rhombohedral ZnCdSe2 (zinc cadmium selenide) [R3m], (11-20) surface plane, 4.1-Å-thick slab by HSE06@PBE → calculated minimum vertical band gap 3.004 eV [lab value: bulk ZnCdSe2 (alloy, F-43m): band gap 2.1 eV (experimental value quoted from Adachi's 2009 compilation)]